Simulation summary

Formula, Space group, Case, lab value, Functional, Remark, Result
kesterite-type Ag2GeS4Zn, -, face: (1 1 0), -, a search for surface states (r2SCAN), -, calculated gap at the face 1.46 eV
CuPt2Ti (112), I4/mmm, -, -, the study of adsorption in HSE06+D4 (starting from r2SCAN's structures), -, adsorption energy of H by HSE06+D4 -0.62 eV; adsorption energy of CO by HSE06+D4 -1.55 eV; adsorption energy of H less that of CO by HSE06+D4 0.94 eV
La3Cu3Bi4, I-43d, interstitial Ni, -, "the study of a defect (r2SCAN+rVV10, against HSE06's band edges)", -, "defect's formation energy in mid-gap, under the growth that favours it 1.08 eV; interstitial's formation energy in mid-gap, from its element 1.08 eV"
Al2BaMg10, Fmmm, -, -, r2SCAN meta-GGA, -, shear modulus 29 GPa; Young's modulus 69 GPa
face-centered cubic Co, -, -, "density = 8.8 g/cm³ (fcc, 298 K), cohesive energy = 98.7 kcal/mol (heat of sublimation at melting point)", r2SCAN meta-GGA, -, density 9.03 g/cm³; energy above competing phases 6 meV/atom; cohesive energy 4.73 eV/atom; states at Fermi level 0.62 per eV per atom
SiCH4Br, Pbca, -, -, r2SCAN+rVV10, -, depth of the self-trapped hole's level 1.27 eV; hole self-trapping energy 0.49 eV
La4Sb3Cl, I4/mmm, -, -, r2SCAN+rVV10, -, formation energy -1.64 eV per atom
BCa3N3, P4/mmm, -, -, HSE06 hybrid DFT, -, calculated band gap 1.33 eV
Na6O4Zn, P63mc, -, -, r2SCAN meta-GGA, -, calculated band gap 2.21 eV
Hg7S16SnZn8, P1, -, -, r2SCANh, -, formation energy -0.58 eV per atom
Co2Be, I4/mmm, (101) surface, -, r2SCAN meta-GGA, -, surface energy 2.72 J/m²
GeTa, Pnma, -, -, r2SCAN meta-GGA, -, density 12.70 g/cm³; energy above competing phases 264 meV/atom; cohesive energy 5.99 eV/atom; states at Fermi level 0.67 per eV per atom
Na2ZnSnS4, I-4, (100) surface, -, r2SCAN meta-GGA, -, adsorption energy of whole H2 in r2SCAN -0.09 eV
Ti6GaC, R-3, interstitial Br, -, r2SCAN meta-GGA, -, volume that one added Br atom takes up 23.3 Å³; change of the cell's net moment with one Br atom added -4.15 μB
CuRbS4Y2, Cmcm, -, -, "r2SCAN+rVV10, without spin-orbit coupling, over all directions", -, electron effective mass 0.67 electron masses
HfNi6Ge4, P-6m2, -, -, r2SCAN meta-GGA, -, formation energy -0.38 eV per atom
O4Y2, C2/m, -, -, HSE06 hybrid DFT, -, calculated band gap 5.75 eV
PtRu11O48, C2, -, -, r2SCAN+rVV10, -, formation energy -0.59 eV per atom
CuNbZr, P4/nmm, -, -, r2SCAN meta-GGA, -, bulk modulus 136 GPa
Mg2Sn2Sb3P, C2, -, -, r2SCAN+rVV10, -, volume 31.6 Å³ per atom
Er3GaNiS7, P63, -, -, r2SCAN+rVV10, -, shear modulus 41 GPa; Young's modulus 104 GPa
NaCl-type InTe, -, -, -, r2SCAN+rVV10, -, energy of the cheapest swap of two unlike atoms 1.39 eV
Co2Ge2Ho, I4/mmm, -, "saturation moment per atom = 1.78 μB (in a saturating field, along c, 1.85 K, SQUID magnetization isotherm up to 70 kOe)", r2SCAN meta-GGA, 4f moments left out, largest atomic moment 0.90 μB; magnetisation 0.00 T; size of the spin polarisation at Fermi level 0.00 %; lead of parallel spins over the best other order -27 meV per magnetic atom
MgO6Ru2, P42/mnm, Br interstitial, -, r2SCAN meta-GGA, may include the filling of a band, binding energy of one added Br atom -5.05 eV